Relaxed structures from a DFT study of Ir on Sr's site in SrTiO3 (Pm-3m)

They can include metastable forms and reference structures, such as a clean host or a free molecule. Learned potentials proposed many of the starting structures, and made any amorphous part.

A periodic cell (1 Ir, 36 O, 11 Sr and 12 Ti atoms, atomic moments summing to 0.9 μB), relaxed in r2SCAN with forces of up to 0.12 eV/Å left:
60
Lattice="3.9067 7.8133 3.9067 3.9067 3.9067 -7.8133 -3.9067 7.8133 -3.9067" pbc="T T T"
O 0.024 9.676 -9.621
O 2.043 11.7 -9.62
Sr 0.014 11.704 -7.867
O 1.759 13.784 -7.852
Ir 3.192 4.63 -7.823
O 2.083 9.633 -7.813
O 3.94 5.745 -6.194
O 3.913 13.641 -6.081
O 0.035 9.761 -6.012
O 1.959 11.716 -5.987
Ti 1.966 9.777 -5.906
Ti 1.917 13.666 -5.881
Ti 5.799 13.732 -5.896
Ti 1.895 5.907 -5.841
Ti -1.921 9.744 -5.812
Ti 5.88 9.728 -5.802
O 3.932 9.816 -5.768
O 0.03 5.794 -5.688
O 2.026 7.803 -5.693
O 0.009 13.658 -5.732
O 1.955 15.603 -5.717
O 5.98 11.694 -5.545
O 1.83 2.097 -3.906
Sr -0.014 3.919 -3.905
O 2.126 5.692 -3.947
O -2.006 5.919 -3.909
Sr 0.003 7.796 -3.9
Sr 3.896 7.826 -3.877
O 5.901 9.464 -3.906
O -1.622 9.707 -3.911
O 1.856 9.884 -3.896
Sr 0.019 11.72 -3.92
Sr 3.865 11.719 -3.903
O 2.095 13.546 -3.915
O 5.522 13.978 -3.914
Sr 3.831 15.689 -3.914
O 5.989 11.691 -2.278
O 0.037 5.857 -2.074
O 1.978 7.802 -2.098
O 3.937 9.799 -2.056
O 0.021 13.583 -2.1
O 2.043 15.606 -2.109
Ti -2 5.914 -2.025
Ti -1.927 9.742 -2.006
Ti 5.869 9.74 -1.988
Ti 1.962 9.772 -1.97
Ti 1.942 5.853 -1.926
Ti 1.904 13.699 -1.934
O 1.939 3.893 -1.829
O 0.032 9.768 -1.766
O 1.98 11.696 -1.82
O 0.042 1.833 -1.636
Sr 0.004 3.951 -0.019
O 1.865 6.021 0.016
Sr -0.006 7.793 -0.028
Sr 3.923 7.788 0.041
O 2.147 9.587 0.04
Sr 0.005 11.731 -0.032
O 1.919 3.882 1.801
O 2.038 11.695 1.785

A periodic cell (1 Ir, 78 O, 25 Sr and 26 Ti atoms, charge +1), relaxed in r2SCAN:
130
Lattice="11.72 3.9067 0 0 11.72 -3.9067 3.9067 0 11.72" pbc="T T T"
O 1.989 7.806 -2.014
Ti 1.906 9.808 -1.973
O 3.919 9.761 -1.997
O 5.879 11.728 -2.028
O 7.814 13.728 -2.038
Ti 9.777 13.665 -2.003
O 5.87 7.805 -1.872
O 7.82 9.737 -1.892
Ti 5.825 9.774 -1.946
Ti 9.742 9.816 -1.949
O 2.012 11.712 -1.823
O 9.73 11.715 -1.755
O 11.723 13.595 -1.847
O 2.236 1.935 0.003
O 5.732 2.038 -0.002
Sr 3.899 3.926 0.004
Sr 7.753 3.895 0
Ir 10.96 4.657 0
O 6.004 5.801 -0.003
O 1.862 5.942 0.012
O 9.585 6.045 0.002
Sr 3.874 7.842 0.001
Sr 7.744 7.884 0.009
Sr 11.728 7.871 -0.007
O 9.825 9.595 0.005
O 2.017 9.669 0.016
O 5.81 9.834 0.005
Sr 3.917 11.699 0.005
Sr 7.778 11.742 0.004
Sr 11.729 11.734 0.007
O 9.668 13.881 -0.025
O 9.874 3.907 1.617
O 11.715 5.752 1.608
O 3.904 5.862 1.842
O 9.74 11.732 1.784
Ti 1.98 1.935 1.887
O 1.905 3.899 1.877
O 5.87 7.806 1.885
O 7.818 9.752 1.897
Ti 9.749 9.823 1.948
Ti 9.744 13.71 1.935
O 11.707 13.668 1.879
Ti 5.859 1.965 1.966
O 5.842 3.917 2.015
Ti 1.926 5.864 1.964
Ti 5.815 5.87 1.967
Ti 1.94 9.781 1.957
O 3.901 9.769 2.029
Ti 5.844 9.78 1.987
O 11.712 9.797 2.028
O 5.853 11.723 2.028
O 3.902 1.96 2.125
O 7.834 5.829 2.122
Ti 9.7 5.943 2.088
O 1.954 7.825 2.093
O 9.804 7.802 2.126
O 5.972 1.895 3.914
O 1.724 2.06 3.887
Sr 3.896 3.914 3.904
Sr 11.741 3.872 3.858
O 2.037 5.743 3.909
O 9.96 5.692 3.898
O 5.739 5.917 3.902
Sr 3.899 7.819 3.916
Sr 11.723 7.889 3.942
O 5.916 9.703 3.908
O 9.709 9.908 3.895
Sr 3.925 11.687 3.946
Sr 7.805 11.734 3.907
Sr 11.714 11.743 3.915
O 9.862 13.567 3.893
O 13.596 13.872 3.946
Sr 7.745 3.899 3.954
Sr 7.755 7.878 3.955
O 1.932 0.009 5.735
O 3.878 1.958 5.685
O 7.822 5.855 5.712
O 9.771 7.811 5.724
O 13.651 11.724 5.693
O 5.843 3.907 5.813
Ti 13.649 5.858 5.784
O 3.913 9.7 5.777
O 11.721 9.768 5.796
O 5.926 11.715 5.763
Ti 9.759 13.686 5.848
Ti 5.819 1.968 5.879
Ti 5.859 5.902 5.86
Ti 9.762 5.875 5.914
O 5.887 7.81 5.918
Ti 5.804 9.83 5.915
O 7.823 9.758 5.909
Ti 9.729 9.788 5.853
Ti 13.664 9.78 5.868
Ti 13.682 13.647 5.9
O 11.721 13.721 5.944
O 7.791 1.964 5.983
O 9.757 3.915 5.987
O 3.906 5.883 5.957
O 11.716 5.872 6.041
O 13.671 7.814 5.994
O 9.766 11.736 5.956
O 5.638 2.016 7.84
Sr 7.786 3.917 7.819
Sr 11.677 3.882 7.778
Sr 3.92 3.973 7.771
O 13.861 5.686 7.825
O 5.967 5.803 7.816
O 9.617 5.972 7.81
Sr 3.935 7.838 7.813
Sr 7.779 7.853 7.821
Sr 11.675 7.872 7.788
O 9.817 9.684 7.808
O 5.854 9.789 7.824
O 13.603 9.927 7.82
Sr 7.808 11.701 7.815
Sr 11.677 11.723 7.808
O 13.684 13.376 7.825
O 7.806 1.979 9.602
O 11.736 5.833 9.59
Ti 13.604 5.935 9.627
O 13.719 7.8 9.589
O 9.765 3.918 9.673
O 3.902 5.895 9.691
Ti 5.878 1.949 9.8
O 5.799 3.898 9.828
Ti 5.836 5.891 9.773
Ti 9.723 5.87 9.786
O 7.817 5.835 9.893
O 3.901 1.84 10.116
O 13.776 3.908 10.11

A periodic cell (1 Ir, 78 O, 25 Sr and 26 Ti atoms, charge +3), relaxed in r2SCAN with forces of up to 0.17 eV/Å left:
130
Lattice="11.72 3.9067 0 0 11.72 -3.9067 3.9067 0 11.72" pbc="T T T"
O 7.842 9.578 -1.994
Ti 1.893 9.783 -2.003
Ti 9.743 9.781 -1.966
O 6.06 11.719 -1.969
O 9.59 11.761 -2
O 7.885 13.909 -1.98
O 2.151 7.777 -1.925
O 5.707 7.798 -1.935
Ti 5.817 9.759 -1.936
O 3.945 9.91 -1.901
O 11.716 9.958 -1.94
O 1.872 11.713 -1.905
O 11.762 13.409 -1.906
Ti 9.757 13.625 -1.913
O 9.787 13.862 -0.05
O 2.085 2.017 0.029
Sr 3.89 3.906 0.041
Sr 7.673 3.901 0.014
O 9.811 5.69 -0.032
O 1.956 5.826 0.007
O 5.898 5.849 -0.014
Sr 3.89 7.815 -0.006
Sr 11.746 7.809 0.03
Sr 7.742 7.862 0.009
O 1.953 9.759 0.016
O 5.924 9.769 0.01
O 9.725 9.769 -0.016
Sr 3.904 11.711 0.002
Sr 7.769 11.717 0.04
Sr 11.758 11.696 0.021
O 10.337 3.901 1.495
Ti 1.892 1.906 1.907
O 7.874 5.642 1.941
O 3.928 5.988 1.94
O 9.628 7.767 1.896
O 3.916 9.643 1.907
O 11.711 9.638 1.938
Ti 1.961 9.736 1.887
Ti 9.758 9.816 1.933
O 9.866 11.733 1.857
O 3.953 1.814 2.004
Ti 5.83 1.946 1.987
O 2.117 3.919 2
O 5.743 3.905 1.952
Ti 1.963 5.816 1.952
Ti 5.863 5.849 1.96
Ti 9.777 5.921 1.99
O 11.765 6.097 1.991
O 1.84 7.814 1.973
O 6.015 7.801 1.967
Ti 5.841 9.772 1.976
O 7.808 9.864 2.025
O 2.061 11.716 1.974
O 5.761 11.716 1.964
O 7.813 13.569 1.993
Ti 9.761 13.712 1.99
O 11.724 13.781 1.986
Sr 3.924 7.757 3.839
Sr 11.684 11.673 3.84
O 1.95 1.948 3.924
O 5.92 1.942 3.914
Sr 3.915 3.883 3.89
Sr 11.769 3.897 3.893
O 9.807 5.667 3.85
O 5.877 5.861 3.9
Sr 7.793 7.837 3.907
Sr 11.754 7.835 3.901
O 9.794 9.795 3.878
O 13.661 9.793 3.923
Sr 3.911 11.714 3.882
Sr 7.817 11.728 3.888
O 9.785 13.62 3.899
O 13.793 13.684 3.944
Sr 7.75 3.911 3.972
O 5.712 9.774 3.962
O 3.911 2.068 5.809
O 3.906 5.707 5.836
Ti 13.677 5.827 5.795
O 7.809 6.02 5.823
O 9.909 7.8 5.753
O 7.803 9.573 5.808
Ti 9.763 9.781 5.844
O 11.738 13.452 5.835
Ti 13.584 13.528 5.768
Ti 5.838 1.964 5.886
O 5.975 3.906 5.886
O 9.646 3.912 5.936
O 11.727 5.74 5.905
Ti 5.841 5.909 5.859
Ti 9.758 5.871 5.88
O 13.538 7.816 5.882
O 5.613 7.85 5.861
Ti 13.685 9.711 5.854
Ti 5.916 9.839 5.905
O 11.725 9.936 5.87
O 6.193 11.723 5.857
O 9.582 11.712 5.871
O 13.925 11.74 5.918
Ti 9.718 13.675 5.869
O 3.861 10.324 6.194
Sr 3.939 3.952 7.744
Sr 7.771 3.921 7.807
Sr 11.678 3.906 7.755
O 13.812 5.848 7.848
O 5.867 5.864 7.813
O 9.745 5.905 7.798
Sr 3.935 7.832 7.836
Sr 7.802 7.816 7.824
Sr 11.651 7.853 7.751
O 5.985 9.695 7.839
O 9.751 9.729 7.791
O 13.695 9.758 7.821
Sr 11.646 11.671 7.819
O 13.724 13.837 7.783
O 5.725 1.926 7.863
Sr 7.805 11.715 7.875
O 7.81 2.158 9.726
O 9.971 3.899 9.715
Ti 13.582 6 9.668
O 11.747 6.068 9.714
Ti 5.885 1.915 9.82
O 5.586 3.848 9.761
O 13.455 3.907 9.834
O 7.816 5.637 9.778
Ti 5.817 5.871 9.774
Ti 9.697 5.857 9.771
O 13.94 7.799 9.811
O 3.866 1.398 10.105
Ir 14.738 3.903 11.306
O 9.773 1.958 11.7

A periodic cell (1 Ir, 78 O, 25 Sr and 26 Ti atoms, charge -1), relaxed in r2SCAN:
130
Lattice="11.72 3.9067 0 0 11.72 -3.9067 3.9067 0 11.72" pbc="T T T"
Ti 1.855 9.792 -1.984
O 3.911 9.778 -1.974
O 7.825 13.767 -2.04
O 1.971 7.805 -1.95
Ti 5.807 9.771 -1.949
O 7.807 9.769 -1.949
Ti 9.72 9.776 -1.947
O 11.711 9.756 -1.919
O 1.952 11.72 -1.881
O 5.904 11.724 -1.929
O 9.714 11.722 -1.931
Ti 9.735 13.67 -1.95
O 11.732 13.549 -1.792
O 5.763 1.923 0.001
O 1.98 2.005 0.003
Sr 3.818 3.897 -0.002
Sr 7.345 3.901 -0.004
Ir 10.107 3.92 0.035
O 1.993 5.865 0.004
O 5.737 5.879 -0.003
O 9.977 5.985 -0.001
Sr 3.866 7.828 -0.014
Sr 7.764 7.816 -0.004
Sr 11.73 7.82 -0.004
O 5.823 9.75 0.003
O 9.762 9.746 0.001
O 2.024 9.764 0.022
Sr 3.876 11.709 0.009
Sr 7.781 11.717 0.01
Sr 11.705 11.7 0.01
O 9.674 13.652 0.007
O 7.817 5.756 1.841
Ti 1.858 1.914 1.929
Ti 9.738 5.864 1.95
O 11.711 9.706 1.935
Ti 1.929 9.754 1.936
O 7.808 9.819 1.924
O 5.826 11.717 1.948
Ti 9.746 13.667 1.934
O 11.706 13.698 1.885
O 3.894 1.891 1.987
Ti 5.768 1.932 1.976
O 2.032 3.92 1.956
O 5.748 3.91 1.972
Ti 1.929 5.839 1.969
O 3.898 5.94 2.023
Ti 5.809 5.882 1.964
O 1.896 7.813 1.967
O 5.924 7.808 1.954
O 9.672 7.815 1.975
O 3.9 9.728 2.024
Ti 5.844 9.775 1.977
Ti 9.736 9.754 1.951
O 9.797 11.714 1.959
O 7.807 13.665 1.985
O 9.973 3.912 2.1
O 11.729 6.015 2.102
O 5.883 1.948 3.905
O 1.995 1.967 3.929
Sr 3.872 3.899 3.906
Sr 7.764 3.905 3.905
Sr 11.735 3.901 3.914
O 5.933 5.87 3.897
O 9.656 5.887 3.917
Sr 3.882 7.809 3.902
Sr 7.784 7.842 3.928
Sr 11.696 7.829 3.93
O 5.918 9.761 3.896
O 9.765 9.766 3.909
O 13.625 9.759 3.912
Sr 3.902 11.722 3.906
Sr 7.779 11.714 3.906
Sr 11.69 11.708 3.901
O 9.817 13.669 3.908
O 13.579 13.674 3.914
O 3.917 9.621 5.719
O 5.834 3.907 5.833
O 3.898 5.905 5.804
Ti 9.738 5.851 5.84
O 11.702 5.87 5.789
Ti 13.655 5.859 5.839
O 5.843 11.723 5.792
O 9.838 11.729 5.845
O 13.59 11.726 5.842
Ti 9.682 13.648 5.839
Ti 13.632 13.662 5.838
O 3.895 1.952 5.901
Ti 5.839 1.97 5.89
O 9.762 3.905 5.862
O 13.676 3.908 5.873
O 7.805 5.821 5.946
Ti 5.845 5.892 5.86
O 5.924 7.804 5.86
O 9.727 7.817 5.878
O 13.689 7.821 5.885
O 11.714 9.723 5.887
Ti 5.76 9.813 5.891
O 7.818 9.821 5.876
Ti 9.716 9.765 5.869
Ti 13.636 9.774 5.868
O 11.735 13.782 5.964
O 5.879 1.97 7.8
Sr 3.889 3.934 7.795
Sr 7.769 3.897 7.821
Sr 11.679 3.902 7.806
O 5.785 5.851 7.806
O 9.849 5.864 7.819
O 13.572 5.859 7.819
Sr 3.909 7.818 7.815
Sr 7.775 7.837 7.805
Sr 11.692 7.823 7.801
O 5.868 9.713 7.815
O 9.769 9.792 7.818
O 13.7 9.798 7.815
Sr 7.724 11.719 7.815
Sr 11.663 11.728 7.816
O 13.886 13.576 7.816
O 3.912 2.109 9.63
O 7.803 1.888 9.728
O 9.661 3.906 9.745
O 13.89 3.914 9.693
O 7.808 5.908 9.682
Ti 9.709 5.875 9.733
Ti 13.643 5.884 9.738
O 13.608 7.821 9.734
Ti 5.756 1.929 9.792
O 5.923 3.92 9.774
Ti 5.831 5.868 9.763
O 9.799 7.81 9.753
O 11.729 5.774 9.883

A periodic cell (78 O, 26 Sr and 26 Ti atoms), relaxed in r2SCAN:
130
Lattice="11.72 3.9067 0 0 11.72 -3.9067 3.9067 0 11.72" pbc="T T T"
O 5.874 13.676 -3.907
O 1.965 7.813 -1.959
Ti 1.937 9.765 -1.954
O 3.912 9.774 -1.954
Ti 5.848 9.767 -1.958
O 7.818 9.765 -1.968
Ti 9.752 9.766 -1.953
O 5.873 11.72 -1.955
O 9.768 11.722 -1.952
O 7.819 13.687 -1.952
Ti 9.753 13.674 -1.957
O 5.862 7.813 -1.947
O 11.725 9.767 -1.926
O 1.943 11.721 -1.949
O 11.725 13.662 -1.946
O 1.939 1.948 0
Sr 3.896 3.905 0.003
Sr 7.796 3.909 -0.002
O 1.985 5.866 0.002
O 5.837 5.858 -0.001
O 9.794 5.866 0.003
Sr 3.898 7.814 0
Sr 7.803 7.814 -0.003
Sr 11.709 7.811 0
O 1.964 9.761 0.003
O 5.871 9.768 -0.001
O 9.751 9.765 0
Sr 3.898 11.717 -0.002
Sr 7.806 11.72 -0.003
Sr 11.708 11.72 0.001
O 9.769 13.676 0
O 3.912 1.938 1.942
Ti 5.847 1.954 1.949
O 1.976 3.91 1.948
O 9.786 3.908 1.949
O 7.818 5.844 1.926
Ti 5.847 5.861 1.948
Ti 9.753 5.859 1.949
O 11.725 9.752 1.934
O 7.817 13.668 1.948
Ti 1.939 1.953 1.954
O 5.853 3.905 1.957
Ti 1.941 5.863 1.955
O 3.913 5.877 1.981
O 11.725 5.878 1.979
O 1.944 7.816 1.961
O 5.881 7.814 1.952
O 9.758 7.816 1.96
Ti 1.941 9.767 1.956
O 3.911 9.754 1.956
Ti 5.852 9.769 1.95
O 7.818 9.781 1.963
Ti 9.755 9.768 1.953
O 1.963 11.72 1.951
O 5.854 11.72 1.954
O 9.787 11.723 1.955
Ti 9.756 13.675 1.953
O 11.724 13.686 1.953
O 5.858 1.949 3.907
O 1.979 1.958 3.908
Sr 3.902 3.909 3.902
Sr 7.804 3.908 3.904
Sr 11.706 3.905 3.906
O 5.894 5.863 3.905
O 9.748 5.856 3.908
Sr 3.897 7.815 3.906
Sr 7.806 7.814 3.904
Sr 11.712 7.81 3.908
O 5.864 9.764 3.904
O 9.786 9.771 3.906
O 13.655 9.763 3.91
Sr 3.897 11.722 3.906
Sr 7.803 11.724 3.906
Sr 11.713 11.722 3.912
O 9.768 13.674 3.907
O 13.678 13.68 3.91
O 3.912 5.868 5.831
O 11.726 5.861 5.842
O 3.911 1.957 5.872
Ti 5.849 1.953 5.856
O 5.866 3.905 5.858
O 9.767 3.907 5.865
Ti 5.85 5.86 5.854
O 7.817 5.855 5.887
Ti 9.754 5.858 5.858
Ti 13.665 5.859 5.857
O 5.877 7.811 5.862
O 9.764 7.812 5.852
O 13.686 7.813 5.865
O 3.909 9.751 5.857
Ti 5.846 9.767 5.855
O 7.82 9.779 5.855
Ti 9.756 9.764 5.861
O 11.725 9.757 5.879
Ti 13.662 9.765 5.861
O 5.85 11.719 5.859
O 9.783 11.721 5.861
O 13.667 11.722 5.859
Ti 9.751 13.675 5.861
O 11.725 13.689 5.862
Ti 13.656 13.676 5.86
O 5.876 1.955 7.813
Sr 3.901 3.909 7.813
Sr 7.804 3.908 7.811
Sr 11.706 3.909 7.811
O 5.835 5.857 7.813
O 9.799 5.867 7.814
O 13.66 5.857 7.815
Sr 3.893 7.813 7.809
Sr 7.804 7.812 7.81
Sr 11.71 7.812 7.815
O 5.858 9.771 7.813
O 9.764 9.761 7.812
O 13.7 9.769 7.815
Sr 7.8 11.72 7.813
Sr 11.709 11.717 7.812
O 13.678 13.673 7.815
O 3.91 1.967 9.747
O 7.818 5.862 9.737
O 7.818 1.945 9.778
Ti 5.843 1.956 9.764
O 5.876 3.908 9.774
O 9.765 3.907 9.766
O 13.69 3.908 9.773
Ti 5.847 5.863 9.767
Ti 9.75 5.858 9.766
O 11.726 5.854 9.794
Ti 13.658 5.86 9.765
O 13.677 7.814 9.764
Sr 15.609 3.908 11.716

A periodic cell (1 Ir, 78 O, 25 Sr and 26 Ti atoms, atomic moments summing to 0.9 μB), relaxed in r2SCAN:
130
Lattice="11.72 3.9067 0 0 11.72 -3.9067 3.9067 0 11.72" pbc="T T T"
O 7.85 13.747 -2.061
O 1.973 7.802 -1.972
Ti 1.87 9.784 -2
O 3.918 9.767 -1.983
Ti 5.813 9.763 -1.955
Ti 9.728 9.768 -1.955
O 5.908 11.716 -1.953
O 11.716 9.748 -1.925
O 7.818 9.768 -1.945
O 1.967 11.711 -1.862
O 9.73 11.714 -1.906
Ti 9.749 13.614 -1.934
O 11.742 13.559 -1.784
O 5.778 1.933 -0.002
O 1.983 1.979 0.003
Sr 3.83 3.89 -0.008
Sr 7.387 3.889 -0.011
O 1.996 5.886 0.006
O 5.756 5.853 -0.007
O 10.006 5.992 -0.002
Sr 3.881 7.813 -0.021
Sr 7.765 7.82 -0.004
Sr 11.749 7.823 -0.006
O 2.039 9.722 0.02
O 9.774 9.711 -0.005
O 5.827 9.759 0.003
Sr 3.888 11.7 -0.001
Sr 7.773 11.712 0.012
Sr 11.727 11.689 0.01
O 9.683 13.678 0.002
Ir 10.228 3.922 0.063
O 7.844 5.758 1.823
Ti 1.865 1.9 1.914
O 2.024 3.908 1.932
O 5.924 7.8 1.938
Ti 1.94 9.739 1.909
O 11.718 9.712 1.938
O 7.818 9.804 1.914
Ti 9.74 9.78 1.944
O 1.957 11.711 1.928
O 9.793 11.709 1.926
Ti 9.754 13.675 1.94
O 11.713 13.679 1.88
O 3.904 1.896 1.982
Ti 5.777 1.922 1.97
O 5.785 3.9 1.973
O 9.945 3.906 2.035
Ti 1.935 5.824 1.965
O 3.909 5.915 2.017
Ti 5.819 5.871 1.956
Ti 9.746 5.919 1.963
O 1.915 7.806 2.012
O 9.689 7.812 2.003
O 3.907 9.728 2.032
Ti 5.847 9.772 1.98
O 5.841 11.712 1.963
O 7.818 13.66 1.985
O 11.738 5.985 2.107
O 5.897 1.928 3.903
O 2.007 1.991 3.926
Sr 3.887 3.884 3.896
Sr 7.768 3.892 3.903
Sr 11.729 3.894 3.896
O 5.947 5.873 3.893
O 9.664 5.85 3.911
Sr 3.905 7.788 3.89
Sr 7.784 7.847 3.936
Sr 11.702 7.824 3.921
O 5.938 9.739 3.898
O 13.641 9.716 3.916
O 9.764 9.785 3.902
Sr 3.893 11.71 3.91
Sr 7.777 11.714 3.911
Sr 11.688 11.686 3.884
O 9.828 13.639 3.903
O 13.579 13.731 3.919
O 3.926 9.624 5.7
O 5.839 3.9 5.817
Ti 13.663 5.831 5.812
O 3.906 5.896 5.806
Ti 9.746 5.851 5.843
O 11.71 5.869 5.788
O 9.735 7.81 5.85
O 5.847 11.719 5.78
O 13.599 11.714 5.815
Ti 9.689 13.641 5.842
Ti 13.643 13.586 5.798
O 3.902 1.94 5.907
Ti 5.848 1.961 5.89
O 9.78 3.9 5.879
O 7.817 5.816 5.943
Ti 5.857 5.883 5.855
O 5.926 7.8 5.867
O 13.695 7.806 5.93
O 11.723 9.718 5.874
Ti 13.649 9.724 5.862
Ti 5.77 9.809 5.884
O 7.826 9.814 5.881
Ti 9.721 9.76 5.862
O 9.843 11.721 5.862
O 11.754 13.764 5.971
O 5.894 1.983 7.803
Sr 3.917 3.929 7.784
Sr 7.775 3.891 7.822
Sr 11.677 3.891 7.795
O 5.803 5.829 7.805
O 13.578 5.79 7.826
O 9.858 5.876 7.817
Sr 3.929 7.803 7.801
Sr 7.78 7.832 7.8
Sr 11.681 7.826 7.782
O 5.863 9.723 7.812
O 9.782 9.764 7.814
O 13.704 9.824 7.814
Sr 7.732 11.711 7.807
Sr 11.663 11.704 7.807
O 13.92 13.573 7.816
O 3.919 2.091 9.617
O 7.814 1.888 9.731
O 9.694 3.899 9.73
O 7.819 5.899 9.686
Ti 9.716 5.87 9.733
Ti 13.649 5.925 9.708
O 13.609 7.815 9.697
Ti 5.763 1.922 9.787
O 5.923 3.914 9.791
O 13.883 3.906 9.824
Ti 5.837 5.863 9.757
O 9.815 7.804 9.771
O 11.75 5.767 9.89

A periodic cell (78 O, 26 Sr and 26 Ti atoms), relaxed in r2SCAN:
130
Lattice="11.72 3.9067 0 0 11.72 -3.9067 3.9067 0 11.72" pbc="T T T"
O 1.956 7.815 -2.003
Ti 1.944 9.767 -1.956
Ti 5.852 9.768 -1.96
O 7.819 9.771 -1.968
Ti 9.76 9.764 -1.959
O 5.862 11.72 -2.002
Ti 9.759 13.672 -1.958
O 11.725 13.681 -1.967
O 0.006 5.858 -1.938
O 5.868 7.814 -1.9
O 3.913 9.766 -1.942
O 1.966 11.722 -1.903
O 9.778 11.72 -1.905
O 7.819 13.666 -1.935
O 1.946 1.904 0.003
O 5.884 2.001 0.002
Sr 3.896 3.906 0.002
Sr 7.809 3.908 -0.001
O 5.858 5.811 0.002
O 1.97 5.91 0.002
O 9.782 5.911 0.002
Sr 3.895 7.819 -0.001
Sr 7.808 7.814 -0.003
Sr 11.713 7.811 -0.004
O 1.944 9.719 0
O 9.756 9.722 0.001
O 5.88 9.817 0.002
Sr 3.894 11.718 -0.002
Sr 7.809 11.718 -0.003
Sr 11.712 11.721 -0.003
O 9.787 13.723 0.001
O 3.913 1.96 1.938
Ti 5.852 1.953 1.95
O 1.95 3.908 1.905
O 9.766 3.906 1.904
Ti 1.943 5.864 1.95
O 7.821 5.87 1.949
O 5.86 7.813 1.905
O 3.915 9.772 1.942
Ti 5.853 9.766 1.949
O 11.726 9.773 1.94
O 1.957 11.72 1.906
O 9.768 11.721 1.907
Ti 1.944 1.951 1.952
O 5.874 3.907 2.005
O 3.914 5.854 1.964
Ti 5.85 5.861 1.952
Ti 9.759 5.858 1.95
O 11.726 5.854 1.963
O 1.963 7.814 2.004
O 9.78 7.814 2.007
Ti 1.943 9.769 1.955
O 7.82 9.761 1.972
Ti 9.759 9.764 1.951
O 5.87 11.72 2.006
Ti 9.754 13.674 1.951
O 11.726 13.67 1.968
O 5.849 1.905 3.91
O 1.97 2.003 3.907
Sr 3.895 3.906 3.901
Sr 7.804 3.906 3.905
Sr 11.714 3.908 3.904
O 9.763 5.808 3.907
O 5.874 5.909 3.909
Sr 3.898 7.816 3.903
Sr 7.803 7.813 3.907
Sr 11.715 7.811 3.904
O 5.852 9.716 3.911
O 13.665 9.721 3.907
O 9.784 9.817 3.908
Sr 3.901 11.719 3.905
Sr 7.801 11.719 3.906
Sr 11.712 11.723 3.906
O 9.752 13.625 3.907
O 13.693 13.722 3.907
O 7.819 1.958 5.848
O 5.861 3.907 5.814
O 3.911 5.866 5.85
O 9.768 7.813 5.808
O 5.864 11.72 5.814
O 13.673 11.721 5.813
O 11.726 13.678 5.843
Ti 5.849 1.949 5.855
O 3.913 1.951 5.875
O 9.777 3.907 5.911
Ti 5.849 5.858 5.855
O 7.818 5.857 5.872
Ti 9.754 5.86 5.856
O 11.726 5.864 5.851
Ti 13.663 5.862 5.857
O 5.868 7.814 5.914
O 13.682 7.814 5.908
O 3.91 9.763 5.876
Ti 5.852 9.766 5.857
O 7.817 9.771 5.854
Ti 9.756 9.766 5.856
O 11.723 9.762 5.874
Ti 13.664 9.767 5.855
O 9.777 11.72 5.912
Ti 9.755 13.676 5.857
Ti 13.664 13.674 5.857
O 5.88 2.004 7.819
Sr 3.901 3.906 7.811
Sr 7.801 3.906 7.811
Sr 11.709 3.906 7.811
O 5.855 5.812 7.816
O 13.67 5.814 7.815
O 9.779 5.911 7.814
Sr 3.901 7.815 7.81
Sr 7.805 7.816 7.811
Sr 11.713 7.814 7.811
O 9.761 9.716 7.813
O 5.875 9.82 7.817
O 13.695 9.813 7.813
Sr 7.805 11.72 7.811
Sr 11.719 11.72 7.81
O 13.665 13.627 7.812
O 9.771 3.908 9.72
O 13.677 7.815 9.72
O 3.915 1.956 9.759
Ti 5.851 1.953 9.764
O 7.82 1.951 9.788
O 5.867 3.907 9.819
O 13.683 3.909 9.817
Ti 5.851 5.862 9.764
O 7.82 5.863 9.759
Ti 9.757 5.862 9.767
O 11.728 5.86 9.774
Ti 13.667 5.859 9.764
Sr 15.622 3.907 11.715
